Calculated properties

According to optB88-vdW, Mg2Zn3Al2 intermetallic in No. 12 (remark: doubtful: it includes the strain energy of another functional's geometry) has a formation enthalpy of 0.0 eV atom⁻¹. At the HSE06 level, calcium substituting for barium (Ca_{Ba}) (14-fold site) in Ba3Ag2 intermetallic in No. 148 (site fraction 1/18) shows a substitution energy of -0.2 eV. At the r²SCAN level, Pt5Au4 intermetallic in No. 139 shows a cell length a of 8.577 Å, a unit cell dimension c of 3.967 Å, a D_calc of 20.07 g cm⁻³, a nearest-neighbor distance averaged over all atoms of 2.819 Å and a closest atom–atom distance of 2.819 Å. According to AM05, a (010) slab of scandium nickel phosphide ScNiP in No. 62 (7.4 Å thin film) has a DOS near E_F (about ±0.2 eV) of 0.486 states/eV per atom. At the HSE06 level, Pd8Cu3 intermetallic in No. 12 shows a calculated band gap of 0.0 eV. At the r2SCAN+SOC level, the barium palladium germanide BaPd3Ge in No. 74 shows a DOS near E_F (about ±0.4 eV) of 0.400 states/eV per atom. At the r²SCAN level, lanthanum substituting for titanium (La_{Ti}) in Cu3Au-type Pt3Ti (site fraction 1/8) (remark: doubtful) shows a substitution energy of 0.6 eV. At the WC level, a (100) slab of barium iron rhodium arsenide BaFeRhAs2 in No. 119 (7.9 Å thin film) shows a DOS near E_F (about ±0.2 eV) of 0.680 states/eV per atom, a spin polarization near the Fermi level of -30.29 % and a largest single-site spin moment (m_max) of 2.033 Bohr magnetons. At the r²SCAN level, a (100) slab of Cu3SbTe4 in No. 121 (15.1 Å thin film) shows a surface energy per unit area of 0.5 J/m^2. At the r²SCAN level, a (100) slab of epsilon-SnAg3 (4.8 Å thin film) shows a nearest-neighbor distance averaged over all atoms of 2.944 Å, an extent of the slab's atomic coordinates along the surface normal of 2.596 Å and a closest atom–atom distance of 2.935 Å. At the HSE12 level, a (11-20) slab of zirconium oxide Zr2O in No. 164 (6.5 Å thin film) shows a calculated band gap of 0.0 eV. At the BEEF-vdW level, the yttrium bismuth telluride Y3BiTe2 in No. 12 shows a V/N of 30 Å^3/atom. According to PBEsol, the (010) surface of CdHg4SeTe4 in Imm2 (9.1 Å film) has a valence band maximum below the vacuum level of 5.0 eV. At the PET-OMat-S (machine-learned potential) level, the ruthenium antimonide RuSb in No. 62 shows a V/N of 19 Å^3/atom. In the lab, it shows a volume of 18.15 Å³/atom (diffraction). According to PBEsol, a slab model of the (001) surface of copper bismuth oxide CuBiO3 (~13 Å thick, indexed on the ordered crystal's axes) has a cell length a of 5.156 Å, a cell length b of 6.223 Å, a nearest-neighbor distance averaged over all atoms of 1.896 Å and an out-of-plane distance between the outermost atoms of 11.11 Å. At the PBEsol level, a neutral cobalt antisite on the ruthenium site (Co_{Ru}) in Ru4Ir4Co intermetallic in No. 139 (supercell of 27 atoms) shows a DOS near E_F (about ±0.4 eV) of 1.024 states/eV per atom. At the r2SCAN+SOC level, NbAuAl in I4mm shows a formation enthalpy of -0.4 eV atom⁻¹. According to PBEsol0, cobalt substituting for silicon (Co_{Si}) (site 3 of 4) in GeSi7 in No. 115 (site fraction 1/28) has a calculated energy of the lowest unoccupied state relative to the highest occupied state of 0.000 eV, a total spin magnetic moment of the cell of 1 Bohr magnetons and a largest single-site spin moment (m_max) of 1.404 Bohr magnetons. At the PBEsol level, a neutral As vacancy in Y8SbAs3Te4 in R-3m (32-atom cell) shows a DOS near E_F (about ±0.4 eV) of 0.424 states/eV per atom. At the WC level, silver substituting for magnesium (Ag_{Mg}) in magnesium yttrium telluride MgY2Te4 in No. 141 (site fraction 1/4) (remark: doubtful: it includes the strain energy of another functional's geometry) shows a substitution energy of 2.2 eV. According to LDA, gallium substituting for carbon (Ga_{C}) (site 1 of 3) in Cu2C3S3 in No. 2 (site fraction 1/12) has a DOS near E_F (about ±0.4 eV) of 0.245 states/eV per atom. At the PBEsol level, a (100) slab of cesium sodium mercury telluride CsNaHgTe2 in No. 119 (11.9 Å thin film) shows a surface energy per unit area of 0.3 J/m^2. According to PBEsol, the strontium tin hydride SrSnH6 in No. 148 has a strong-absorption onset (α = 10 μm⁻¹) of 2.666 eV, a reflectivity R(λ = 589 nm) of 24.36 %, a n at 589 nm of 2.949, an imaginary part of the refractive index at 589 nm of 0.026, a n at 193 nm of 1.877 and an imaginary part of the refractive index at 193 nm of 1.791. At the PET-OMat-S (machine-learned potential) level, Y3Sb2S in No. 164 shows a V/N of 27 Å^3/atom. According to HSE06, Sn3Si5Ge8 in No. 6 has a calculated largest energy gap near the Fermi level of 0.442 eV and a calculated energy of the lowest unoccupied state relative to the highest occupied state of 0.442 eV. According to HSE06, Mg2Zr4In9Pb intermetallic in No. 8 (closely spaced impurity pair) (remark: doubtful: it includes the strain energy of another functional's geometry) has a pair interaction energy E_int (negative values indicate attraction) of -0.052 eV. According to PBEsol, V2Ni3 in Cmcm has a cell length a of 12.64 Å, a cell length b of 4.380 Å, a unit cell dimension c of 4.084 Å, a D_calc of 8.166 g cm⁻³, a nearest-neighbor distance averaged over all atoms of 2.445 Å and a closest atom–atom distance of 2.437 Å. At the r2SCAN+rVV10 level, a neutral cobalt-site vacancy (V_{Co}) (site 2 of 3) in lanthanum cobalt ruthenium germanide La2Co3RuGe4 in No. 115 (supercell of 30 atoms) (remark: doubtful) shows a total spin magnetic moment of the cell of 3.287 Bohr magnetons. According to PBEsol, antimony substituting for cobalt (Sb_{Co}) in CoSr2Ge2O7 in No. 113 (site fraction 1/4) has an average of the 4 shortest interatomic distances from the doping site of 2.071 Å and a relative change in volume per atom of 0.864 %. At the vdW-DF-cx level, a (110) slab of PdNiCu intermetallic in No. 107 (7.5 Å thin film) shows a DOS near E_F (about ±0.2 eV) of 1.548 states/eV per atom, a spin polarization near the Fermi level of -70.12 % and a largest single-site spin moment (m_max) of 0.697 Bohr magnetons. According to PBEsol, SrLa2Cu3Ag3 in P-62m has a V/N of 22 Å^3/atom. According to PBE0, a neutral nitrogen-site vacancy (V_{N}) in RbC2N2I3 in No. 59 (supercell of 32 atoms) (remark: doubtful) has a calculated largest energy gap near the Fermi level of 2.396 eV.